{"compound": "MnCs2Se2", "space_group": "P2/m", "method": "r²SCAN+rVV10", "average volume per atom [Å3/atom]": 42.1, "lab value": "MnCs2Se2 (Ibam): volume = 36.33 Å³/atom (diffraction)"}
{"compound": "Cu3OCl", "space_group": "Cmme", "method": "r²SCAN+D4", "average volume per atom [Å3/atom]": 16.2}
{"compound": "MoW2Sc", "space_group": "P4/nmm", "method": "DFT-r2SCAN", "average volume per atom [Å3/atom]": 17.9}
{"compound": "IrNa2B", "space_group": "Immm", "method": "DFT-r2SCAN", "average volume per atom [Å3/atom]": 19.7}
{"compound": "SrAg4Bi3MnCr15O56", "space_group": "P1", "method": "DFT-r2SCAN", "average volume per atom [Å3/atom]": 14.7}
{"compound": "ZnPrAsO", "space_group": "P4/nmm", "method": "DFT-r2SCAN", "average volume per atom [Å3/atom]": 18.8}
{"compound": "Rh6TlNa11F36", "space_group": "P3", "method": "DFT-r2SCAN", "average volume per atom [Å3/atom]": 13.2}
{"compound": "Ge2WN4", "space_group": "P63/mmc", "method": "DFT-r2SCAN", "average volume per atom [Å3/atom]": 11.5}
{"compound": "Tl2SrTe2", "space_group": "R-3m", "method": "rev-vdW-DF2", "average volume per atom [Å3/atom]": 36.7}
{"compound": "CoCr2B2", "space_group": "Immm", "method": "DFT-r2SCAN", "average volume per atom [Å3/atom]": 8.8}
{"compound": "NbTi7Mg31CuN32", "space_group": "P1", "method": "r²SCANh", "average volume per atom [Å3/atom]": 11.8}
{"compound": "monoclinic hafnium molybdate", "space_group": "C2/c", "method": "DFT-HSE06", "average volume per atom [Å3/atom]": 13.0}
{"compound": "fluorite-type copper dialuminide", "space_group": "Fm-3m", "method": "DFT-r2SCAN", "average volume per atom [Å3/atom]": 15.7, "lab value": "CuAl2 (I4/mcm): volume = 14.96 Å³/atom (diffraction)"}
{"compound": "Zn3WO6", "space_group": "P-421m", "method": "r²SCAN+rVV10", "average volume per atom [Å3/atom]": 11.5}
{"compound": "Bi3Ba", "space_group": "Pm-3m", "method": "DFT-r2SCAN", "average volume per atom [Å3/atom]": 34.1}
{"compound": "CaSr2SbBO3", "space_group": "P63/mmc", "method": "DFT-r2SCAN", "average volume per atom [Å3/atom]": 20.2}
{"compound": "PdFe3", "space_group": "P4/nmm", "method": "DFT-r2SCAN", "average volume per atom [Å3/atom]": 12.8, "lab value": "PdFe3 (Pm-3m): volume = 13.91 Å³/atom (diffraction)"}
{"compound": "Na3ReO6", "space_group": "I4/mcm", "method": "DFT-r2SCAN", "average volume per atom [Å3/atom]": 14.3}
{"compound": "AlCuSiSe4", "space_group": "I-4", "method": "r²SCAN+rVV10", "average volume per atom [Å3/atom]": 22.8}
{"compound": "GaZnOF3", "space_group": "Pmn21", "method": "r²SCAN+rVV10", "average volume per atom [Å3/atom]": 10.8}
{"compound": "filled skutterudite Fe4ThP12", "method": "DFT-PBEsol", "average volume per atom [Å3/atom]": 13.6, "lab value": "volume = 13.96 Å³/atom (diffraction)"}
{"compound": "ordered Sn0.1Ge0.7Si0.2", "space_group": "P21", "method": "DFT-r2SCAN", "average volume per atom [Å3/atom]": 23.2}
{"compound": "InTi2N", "space_group": "P63/mmc", "method": "DFT-r2SCAN", "average volume per atom [Å3/atom]": 14.3}
{"compound": "BeSi4O9", "space_group": "C2", "method": "DFT-r2SCAN", "average volume per atom [Å3/atom]": 11.9}